Computed values

Calculations on cubic PtFe (#221) with RPBE (remark: not the ground state) yield a net magnetic moment of 1.74 μB/atom. When PtFe (L1_0, P4/mmm) is measured, the saturation moment per atom is 1.7 μB (approximate value, magnetometry). With r2SCAN, we obtain for orthorhombic Hf2TiWSi4 (#47) (at 12 gigapascals) a lattice constant a of 3.609 Å, a lattice constant b of 4.397 Å, a lattice constant c of 7.408 Å, a density of 9.902 g/cm³, a mean distance to the nearest neighbour of 2.554 Å and a mean distance from the W site to its 12 nearest neighbours of 2.728 Å. Calculations on orthorhombic Ca2In2O5 (#25) with PBEsol yield a shear modulus (Hill average) of 32.30 GPa, a Young's modulus (Hill average) of 86.81 GPa, an energy relative to the Ima2 structure of 64.77 meV/atom, a Poisson's ratio (Hill average) of 0.344 and a longitudinal speed of sound in a polycrystal of 5.390 km/s. Calculations on monoclinic RuNiGeSi (#4) (+1% uniaxial strain parallel to [010]) with PBEsol yield a volume of 12.6 Å³/atom. With LDA, we obtain for β-GaSe (P63/mmc) a hole mass (harmonic mean over directions) of 0.195 m_e. In experiments on it, the hole mass is 0.2 m_e (hexagonal, along c). Calculations on B2 RuTi with LDA yield a volume of 13.9 Å³/atom. When RuTi (Pm-3m) is measured, the volume is 14.42 Å³/atom (diffraction). With PBEsol, we obtain for trigonal AlVC2 (#156) (under biaxial strain of -1% in the (0001) plane) a density of states within about 0.2 eV of the Fermi level of 0.262 states/eV per atom, an energy relative to the unstrained cell of 3.162 meV/atom and a mean in-plane stress, positive in tension of -4.912 GPa. With PBEsol, we obtain for orthorhombic InAlP2 (#26) a formation energy of -0.39 eV/atom. With CHGNet 0.3.0 (machine-learned potential), we obtain for body-centered cubic tantalum (under biaxial strain of +2% in the (001) plane) a volume of 18.5 Å³/atom. When unstrained Ta (Im-3m) is measured, the volume is 18.01 Å³/atom (diffraction). With PBEsol, we obtain for tetragonal Al5P4Bi (#82) a volume of 22.2 Å³/atom. With HSE06, we obtain for monoclinic SiGe (#8) a calculated smallest direct gap of 0.931 eV. Calculations on hexagonal NbSbI (#187) with rev-vdW-DF2 yield a formation energy of -0.20 eV/atom. Calculations on tetragonal Li2SrTa2Se7 (#139) with MACE-MPA-0 (machine-learned potential) (remark: without LO-TO splitting) yield a highest zone-center phonon frequency of 318 cm-1. With vdW-DF2, we obtain for cubic CdZnSc4O8 (#216) a calculated band gap of 3.05 eV. With PBEsol, we obtain for CuMnO2 (C2/m) (+1.8% shear strain between [001] and [010]) (remark: not the ground state) a mean distance to the nearest neighbour of 1.848 Å, a shortest distance from O to its first shell of neighbours of 1.822 Å and a longest distance from O to its first shell of neighbours of 1.934 Å. With PBE, we obtain for trigonal Sr2CaO3 (#164) (under biaxial strain of -1.2% in the (0001) plane) a lattice constant a of 3.551 Å, a lattice constant c of 8.881 Å, a density of 4.507 g/cm³, a mean distance to the nearest neighbour of 2.514 Å, a shortest distance from Ca to its first shell of neighbours of 2.467 Å and a longest distance from Ca to its first shell of neighbours of 2.467 Å. Calculations on trigonal Sn4ZrSe9Te (#156) with PBE+D3(BJ) (remark: doubtful) yield a lattice constant c of 30.45 Å. With GFN1-xTB (tight binding), we obtain for GeSiC2 (P-6m2) (at 8 GPa) a volume of 14.2 Å³/atom. Calculations on tetragonal Pb3ZrHf2O9 (#123) with PBEsol (remark: doubtful) yield a mean electron effective mass of 0.26 m_e. Calculations on triclinic SnGeSi6 (#1) with GFN1-xTB (tight binding) yield a volume of 23.3 Å³/atom. With PET-MAD-S 1.6 (machine-learned potential), we obtain for pyrite-type PtBi2 (Pa-3) an energy relative to the P31m structure of -55.79 meV/atom. With GFN1-xTB (tight binding), we obtain for cubic Sn3Si5 (#215) (+2.4% uniaxial deformation along [111], cell otherwise fixed) (remark: without LO-TO splitting) a highest zone-center phonon frequency of 420 cm-1. With PBEsol, we obtain for trigonal Ga6P2AsSb3 (#156) a volume of 24.7 Å³/atom. Calculations on monoclinic Er3Cr3Ge2As (#11) with PBE yield a lattice constant a of 6.998 Å, a lattice constant b of 4.097 Å, a lattice constant c of 12.05 Å and a β of the conventional cell of 91.10 °.